Calculated properties

| compound | symmetry | system | experimental value | method | remark | mean atomic volume [Å³/atom] |
|---|---|---|---|---|---|---|
| Ge1 Pd2 Pt2 Si3 | Pm, monoclinic | under biaxial strain of +0.5% in the (001) plane | - | PBE | - | 15.7 |
| Cr1 Cu1 S2 | R3m, rhombohedral | under biaxial strain of +1% in the (0001) plane | unstrained Cr1 Cu1 S2 (R3m): volume 16.35 Å³/atom (300 K, diffraction) | PBEsol | - | 15.9 |
| 4H-SiC | P63mc | +0.8% biaxial strain in the (0001) plane | unstrained SiC (R3m): volume 10.33 Å³/atom (diffraction) | GFN1-xTB (tight binding) | - | 11.4 |
| O6 Pb2 Ti1 Zr1 | P4/mmm, tetragonal | - | - | AM05 | doubtful | 13.1 |
| C1 Si3 | P3m1, trigonal | -0.5% axial strain in the [0001] direction | - | TPSS | - | 14.7 |
| Zr2TiN3 | P-3m1 | -0.5% biaxial strain in the (0001) plane | - | MACE-MPA-0 (machine-learned potential) | - | 11.3 |
| B1 ZnSe | - | - | ZnSe (F-43m): volume 22.55 Å³/atom (diffraction) | PET-MAD-S 1.6 (machine-learned potential) | - | 18.8 |
| CaCdSn | P-62m | - | - | PBEsol | - | 25.7 |
| SnPbO3 | Amm2 | -3.6% biaxial strain in the (001) plane | unstrained SnPbO3 (Fd-3m): volume 15.39 Å³/atom (diffraction) | CHGNet 0.3.0 (machine-learned potential) | - | 13.9 |
| Cl2 Pb1 | Fm-3m, cubic | - | Cl2 Pb1 (Pnma): volume 25.91 Å³/atom (diffraction) | RPBE | - | 31.0 |
| Mo1 O3 | Cmcm, orthorhombic | - | Mo1 O3 (Pnma): volume 12.69 Å³/atom (diffraction) | rVV10 | - | 12.8 |
| Ag5 Ni1 Sn2 | Pmm2, orthorhombic | +2.4% axial strain in the [001] direction | - | LAK | - | 19.7 |
| Zr3S2Se4 | C2/m | - | - | PBE+D3(BJ) | - | 23.6 |
| Ca2CdSnH8 | P4mm | - | - | PBE+D3(BJ) | - | 12.1 |
| Nb1 Si1 | Cmmm, orthorhombic | - | - | LAK | - | 16.1 |
| 2H-WSe2 | - | under biaxial strain of -1.2% in the (0001) plane | unstrained WSe2 (P63/mmc): volume 20.15 Å³/atom (diffraction) | r2SCAN+rVV10 | - | 20.3 |
| YBi2O4Cl | P4/mmm | +0.75% biaxial strain in the (110) plane | unstrained YBi2O4Cl (P4/mmm): volume 16.46 Å³/atom (diffraction) | PET-OMat-S+D3(BJ) (machine-learned potential) | - | 16.8 |
| Cu1 Pt1 | Amm2, orthorhombic | - | - | EAM (force field) | - | 13.2 |
| Si4 Sn1 | R-3m, rhombohedral | - | - | PET-OMat-S (machine-learned potential) | - | 23.2 |
| C1 N1 Nb2 | Imma, orthorhombic | -0.5% axial strain in the [100] direction | - | PET-OMat-S (machine-learned potential) | - | 11.3 |
| Co1 Ni2 Pd1 Si8 | Cm, monoclinic | under biaxial strain of +0.8% in the (001) plane | - | PBEsol | - | 13.6 |
| Nb1 S1 Se3 W1 | P3m1, trigonal | under biaxial strain of -1% in the (0001) plane | - | GFN1-xTB (tight binding) | - | 17.5 |
| Ni1 Pt1 | R-3m, rhombohedral | - | - | LDA | - | 12.7 |
| Bi1 Ge1 S4 Sb1 | I-4m2, tetragonal | - | - | SevenNet-l3i5 (machine-learned potential) | - | 24.4 |
| Ag2 Ni1 O8 V3 | R-3m, rhombohedral | - | - | PBE+U | - | 12.0 |
| Li2MgCd | P63/mmc | - | - | PBE | - | 21.5 |
| BeHg3Zn2S6 | Cm | - | - | r2SCAN | - | 21.7 |
| Ca2 O6 Ti1 Zr1 | I4/m, tetragonal | - | - | PBE+U | - | 12.5 |
| In3 K1 P4 Sr1 | P-43m, cubic | - | - | r2SCAN+D3(BJ) | - | 29.6 |
| Al1 Se2 Tl1 | I4/mcm, tetragonal | - | - | LDA | - | 24.2 |
| Co2 Ni1 Ru2 Si10 | Cm, monoclinic | under biaxial strain of +1% in the (001) plane | - | PBEsol | - | 13.6 |
| Y3Si6N11 | P4bm | at 3 GPa | - | PBEsol | - | 11.6 |